Computed values

1. HfZrBr<sub>8</sub> (P2), Te on the Br site (site 2 of 4), site fraction 1/32: PBE0@PBE (remark: doubtful) calculated largest spacing between adjacent energy levels near the Fermi level 1.870 eV
2. zinc zirconate (ZnZrO<sub>3</sub>) (R3c): revPBE (remark: doubtful: it includes the strain energy of another functional's geometry) formation enthalpy -2.48 eV/atom
3. WPBr (R3m), sheet, 3 layers: PET-OMAD-S+D3(BJ) (machine-learned potential) energy of cleavage 1.06 J/m2
4. platinum ditelluride (PtTe<sub>2</sub>) (P-3m1), P on the Te site, site fraction 1/18: r2SCAN electronic density of states near the Fermi level (within about 0.4 eV) 0.326 states/eV per atom
5. willemite-II silicon nitride, neutral vacancy on the N sublattice, 28-atom cell, N-rich growth conditions: PBE+D3(BJ) (remark: doubtful: it includes the strain energy of another functional's geometry) formation enthalpy 5.46 eV
6. MgSnO<sub>2</sub> (P2<sub>1</sub>/m), (010) face, 7.1 Å slab: HSE06@PBE calculated E<sub>g</sub> (direct) 2.740 eV
7. 3R-tungsten disulfide, sheet, 2-layer stack: optB88-vdW (remark: doubtful) ionisation energy 5.61 eV; vs measured: WS2 (R3m): ionisation energy = 5.74 eV (film, 1 layer)
8. CdCl2-type cobalt chloride (R-3m), sheet, layer number N = 1: r²SCAN+rVV10 energy of cleavage 0.23 J/m2
9. B<sub>4</sub>N<sub>2</sub>AsP (P1): PBE+D3(BJ) (remark: doubtful: it relaxed to a cell whose proportions differ from the given one's by over 8%) mean atomic volume 10.1 Å^3/atom
10. wurtzite GaP (P63mc), (10-10) surface, 13.5 Å film: rev-vdW-DF2 electron affinity 3.97 eV; vs measured: GaP (F-43m): electron affinity = 4 eV (300 K)
11. tetragonal molybdenum disilicide, (110) face, 11.3 Å slab: vdW-DF-C09 surface formation energy 2.71 J/m2
12. 4H-silicon carbide, (10-10) face, 10.7 Å thick hydrogen-passivated film: HSE06@PBE ionisation energy 5.60 eV
13. 2H-molybdenum diselenide, Al on the Mo site, biaxial ε<sub>∥</sub> = +3% on (0001), doping level 1/8: LDA (remark: doubtful) net μ<sub>spin</sub> per cell 0.417 Bohr magnetons, largest atomic spin magnetic moment 0.091 Bohr magnetons
14. HfZrTiN<sub>3</sub> (Imm2), neutral Ti on the Hf site, relative to the pure elements, supercell of 30 atoms: r2SCAN (remark: doubtful: it includes the strain energy of another functional's geometry) formation enthalpy 0.12 eV
15. zirconium titanate (ZrTiO<sub>4</sub>) (Pmn2<sub>1</sub>), (100) face, 7.8 Å slab: PBEsol electron affinity 3.55 eV
16. Ba<sub>4</sub>I<sub>5</sub>Cl<sub>3</sub> (Pm): r2SCAN mean high-frequency relative permittivity 3.604, long-wavelength index of refraction (isotropic average) 1.899